DFT results

r²SCAN gives Ge at the Si position (Ge_Si) in InLa2Si2 in P4/mbm, #127 (1 in 12) an electronic density of states near the Fermi level (within about 0.4 eV) of 0.438 states/eV per atom.
WC gives SnTi4C2Se in P-6m2, #187 an electronic density of states near the Fermi level (within about 0.4 eV) of 0.437 states/eV per atom.
HSE predicts that Sc4CNO2 in I4/mmm, #139 has an electronic density of states near the Fermi level (within about 0.4 eV) of 0.166 states/eV per atom.
HSE gives a neutral Rh vacancy in TiRhAs in P31m (27-atom cell) an electronic density of states near the Fermi level (within about 0.4 eV) of 0.477 states/eV per atom.
vdW-DF-C09 gives Ta substituting for Nb (4-fold site) in Nb3S in C2 (1 in 24) an electronic density of states near the Fermi level (within about 0.4 eV) of 0.645 states/eV per atom.
LDA gives V substituting for Al in Co2AlSi2 in P-3m1 (1 in 6) an electronic density of states near the Fermi level (within about 0.4 eV) of 0.331 states/eV per atom.
optB88-vdW predicts that W at the Si position (W_Si) in Hf5Si3 in P63/mcm, #193 (1 in 12) has an electronic density of states near the Fermi level (within about 0.4 eV) of 0.564 states/eV per atom.
HISS gives Cu3NiCo2 in P3m1, #156 an electronic density of states near the Fermi level (within about 0.4 eV) of 0.268 states/eV per atom, a spin polarization near the Fermi level of -18.30 % and a highest spin moment of any atom of 2.112 Bohr magnetons.
r²SCAN+rVV10 predicts that rock salt CrN (remark: not the ground state) has an electronic density of states near the Fermi level (within about 0.4 eV) of 0.495 states/eV per atom, a spin polarization near the Fermi level of 84.40 % and a highest spin moment of any atom of 2.605 Bohr magnetons. Experiment gives it an ordered moment of 2.4 μB (for Cr, in the orthorhombic phase below the Néel point, by neutron diffraction).
HSE predicts that a neutral O interstitial in Ru6IrAg in P4/mmm (32-atom cell) has an electronic density of states near the Fermi level (within about 0.4 eV) of 0.836 states/eV per atom.
r²SCAN gives N at the O position (N_O) in infinite-layer CuBaO2 (1 in 16) (remark: doubtful) an electronic density of states near the Fermi level (within about 0.4 eV) of 0.316 states/eV per atom.
HSE12s predicts that Sc5SiSe4 in I4/m, #87 has an electronic density of states near the Fermi level (within about 0.4 eV) of 0.379 states/eV per atom.
GGA-PBEsol gives a neutral Fe-on-Pd antisite (site 1 of 4) in Mg2FePd9 in P4/mmm (48-atom cell) an electronic density of states near the Fermi level (within about 0.4 eV) of 0.836 states/eV per atom, a spin polarization near the Fermi level of -13.44 %, a net spin magnetic moment per cell of 18.93 Bohr magnetons and a highest spin moment of any atom of 3.154 Bohr magnetons.
LDA gives Ga at the Ge position (Ga_Ge) (site 2 of 9) in ordered Sn0.125Ge0.5625Si0.3125 in Cm, #8 (1 in 27) an electronic density of states near the Fermi level (within about 0.4 eV) of 0.079 states/eV per atom.
HSE gives ordered Sn0.3Ge0.7 in Imm2, #44 an electronic density of states near the Fermi level (within about 0.4 eV) of 0.040 states/eV per atom.
GGA-PBEsol gives a neutral Sc antisite on the Rh site (Sc_Rh) (site 2 of 2) in Rh3FeSc4 in I4/mmm, #139 (32-atom cell) (remark: doubtful: the average over energy may be far from the value at the Fermi level itself, and can even change the other way) an electronic density of states near the Fermi level (within about 0.4 eV) of 0.496 states/eV per atom.
GGA-PBEsol predicts that Gd at the Ru position (Gd_Ru) in pyrite-type RuO2 (1 in 8) has an electronic density of states near the Fermi level (within about 0.4 eV) of 0.597 states/eV per atom, a spin polarization near the Fermi level of 2.29 %, a net spin magnetic moment per cell of 6.72 Bohr magnetons and a highest spin moment of any atom of 6.710 Bohr magnetons.
r²SCAN predicts that GaCo4Y2Ge3 in P-4m2, #115 has an electronic density of states near the Fermi level (within about 0.4 eV) of 0.732 states/eV per atom.
HSE gives Cr at the Ge position (Cr_Ge) in A15 V3Ge (1 in 8) an electronic density of states near the Fermi level (within about 0.4 eV) of 0.788 states/eV per atom.
HSE predicts that Cu6PtRh in P4/mmm, #123 has an electronic density of states near the Fermi level (within about 0.4 eV) of 0.402 states/eV per atom.
r²SCAN predicts that GaMn6V5 in C2/m, #12 (remark: doubtful) has an electronic density of states near the Fermi level (within about 0.4 eV) of 0.521 states/eV per atom, a spin polarization near the Fermi level of 8.27 % and a highest spin moment of any atom of 2.871 Bohr magnetons.
GGA-PBEsol predicts that W at the Ti position (W_Ti) (next to 1 Pd and 13 Ti) in PdTi4 in I4/mmm, #139 (1 in 20) has an electronic density of states near the Fermi level (within about 0.4 eV) of 1.208 states/eV per atom.
r²SCAN+SOC predicts that Ga3Zn8Sr3 in C2/m, #12 has an electronic density of states near the Fermi level (within about 0.4 eV) of 0.379 states/eV per atom.
HSE06+D3(BJ) predicts that P at the Se position (P_Se) (site 1 of 3) in ordered Hf0.5Zr0.5Se1.5Te0.5 in P-3m1, #164 (1 in 18) has an electronic density of states near the Fermi level (within about 0.4 eV) of 0.123 states/eV per atom.